DFT results

Q: What does PET-MAD-S 1.6 (machine-learned potential) give for Nb10Ge7 (No. 162)?
A: The average volume per atom is 16.8 Å^3/atom.

Q: What does MACE-MPA-0 (machine-learned potential) give for Sr4Ni3AuIn4 (Pm)?
A: The average volume per atom is 24.8 Å^3/atom.

Task: estimate the SOGGA result for Ta4VPd (Amm2) (+1% uniaxial strain along [100]).
Answer: electronic density of states near the Fermi level (within about 0.2 eV) 0.915 states/eV per atom, E_strained − E_unstrained 0.739 meV per atom and uniaxial normal stress (compression negative) 1.516 GPa

When YPd (phase not stated) is measured, the formation enthalpy is -190 kJ/mol (298 K, high temperature calorimetry).
Q: What does DFT-PBEsol give for YPd (No. 63)?
A: The ΔEf is -0.89 eV/atom.

Task: estimate the DFT-PBEsol result for Sr2Ti2Sb2OF2 (No. 139) ((001)-plane biaxial strain: +0.75%).
Answer: electronic density of states near the Fermi level (within about 0.2 eV) 0.400 states/eV per atom, E_strained − E_unstrained 1.099 meV per atom and mean biaxial stress (tension positive) 1.169 GPa

Task: estimate the DFT (r2SCAN) result for Au7Cu2In2 (No. 71) ((001)-plane biaxial strain: +1.5%).
Answer: electronic density of states near the Fermi level (within about 0.4 eV) 0.303 states/eV per atom, E_strained − E_unstrained 3.201 meV per atom and mean biaxial stress (tension positive) 1.746 GPa

As measured, W6Co6C (Fd-3m) has a = 10.897 Å.
Task: estimate the DFT-PBE result for η-W6Co6C.
Answer: lattice parameter along the a axis 10.88 Å

Q: What does DFT (r2SCAN) give for Y3SnN (Pm-3m)?
A: The bulk modulus B is 96 GPa.